Simulation summary

orthorhombic Ba2YGaTe5 (Cmc2_1) by r2SCANh => formation energy from the elements -1.6 eV per atom
tetragonal Mo5Si3 (I4/mcm) by vdW-DF3-opt2 => formation energy from the elements -0.4 eV per atom; vs measured: formation enthalpy = -67 kcal/mol, or -0.363 eV/atom (tetragonal T1, 298 K)
scheelite-type SrMoO4 (I4_1/a) by MS2 => formation energy from the elements -2.6 eV per atom; vs measured: formation enthalpy = -1549 kJ/mol (298 K, Kubaschewski's thermochemical tables)
B1 PbSe by r2SCAN meta-GGA => formation energy from the elements -0.7 eV per atom; vs measured: formation enthalpy = -102.9 kJ/mol (298 K)
monoclinic K2CuGa3Se6 (C2/c) by vdW-DF2 => formation energy from the elements -0.8 eV per atom
InCl3 (C2/m) by optB88-vdW => formation energy from the elements -1.3 eV per atom; vs measured: formation enthalpy = -128.4 kcal/mol (298 K)
hexagonal EuIn2As2 (P6_3/mmc) by DFT-LDA => formation energy from the elements -0.6 eV per atom
cubic PrB6 (Pm-3m) by vdW-DF2 => formation energy from the elements -0.5 eV per atom
rhombohedral GaF3 (R-3c) by r2SCAN0 => formation energy from the elements -3.0 eV per atom; vs measured: formation enthalpy = -1163 kJ/mol (hexagonal)
monoclinic AlBr3 (P2_1/c) by optB86b-vdW => formation energy from the elements -1.1 eV per atom; vs measured: formation enthalpy = -527.2 kJ/mol (298.15 K, evaluated thermochemical table)
alpha-Zn3P2 by DFT (PBE) => formation energy from the elements -0.2 eV per atom; vs measured: formation enthalpy = -0.33 eV/atom (298 K, thermochemical tables)
GaCl3 (C2/m) by rVV10 => formation energy from the elements -1.2 eV per atom; vs measured: formation enthalpy = -525 kJ/mol (298 K, thermochemical tables)
hexagonal Sc3In by HSE06+D3 => formation energy from the elements -0.4 eV per atom
ordered scheelite-type Bi3FeMo2O12 by DFT-LDA => formation energy from the elements -1.9 eV per atom
defect chalcopyrite HgGa2S4 (I-4) by DFT (PBEsol) => formation energy from the elements -0.6 eV per atom
hexagonal BaSn5 (P6/mmm) by MS2 => formation energy from the elements -0.4 eV per atom
rock salt SrO (Fm-3m) by DFT-LDA => formation energy from the elements -3.1 eV per atom; vs measured: formation enthalpy = -589.1 kJ/mol (298 K)
monoclinic NbS2Cl2 (C2/m) by r2SCAN+D4 => formation energy from the elements -1.3 eV per atom
cubic Hf3N4 by r2SCAN+rVV10 => formation energy from the elements -1.9 eV per atom
Ba2ZrS4 (I4/mmm) by SCAN => formation energy from the elements -2.2 eV per atom
triclinic AgPd(IO3)3 (P-1) by DFT (PBEsol) (remark: it relaxed far from the starting structure) => formation energy from the elements -0.4 eV per atom
B2 TiRu (Pm-3m) by OFR2 => formation energy from the elements -0.8 eV per atom; vs measured: formation enthalpy = -154 kJ/mol (calorimetry)
tetragonal Ti2Ag (I4/mmm) by PET-OMATPES (a learned potential that was trained on r2SCAN), at its own relaxed structure and not DFT's => formation energy from the elements -0.1 eV per atom; vs measured: formation enthalpy = -6.901 kJ/mol (powder, direct synthesis calorimetry)
beta-RuP4 (P-1) by HSE06 hybrid DFT => formation energy from the elements -0.6 eV per atom
cubic GaSb by r2SCAN+rVV10 => formation energy from the elements -0.2 eV per atom; vs measured: formation enthalpy = -44 kJ/mol (zincblende, 298 K)
monoclinic Zn2P2S6 (C2/m) by DFT (PBEsol) => formation energy from the elements -0.4 eV per atom
triclinic NaYbP2S6 (P-1) by DFT (PBEsol) => formation energy from the elements -0.8 eV per atom
cubic Laves phase LuAl2 (Fd-3m) by HSEsol => formation energy from the elements -0.5 eV per atom
α-CdSO4 by MS2 => formation energy from the elements -1.4 eV per atom; vs measured: formation enthalpy = -926.17 kJ/mol (298 K)
CrBr3 (R-3) by PBE0 => formation energy from the elements -1.1 eV per atom; vs measured: formation enthalpy = -432.6 kJ/mol (298.15 K)
spinel ZnCr2O4 by PBE0 => formation energy from the elements -2.2 eV per atom; vs measured: formation enthalpy = -1554 kJ/mol (298 K)
orthorhombic Li4GeS4 (Pnma) by r2SCAN meta-GGA => formation energy from the elements -1.2 eV per atom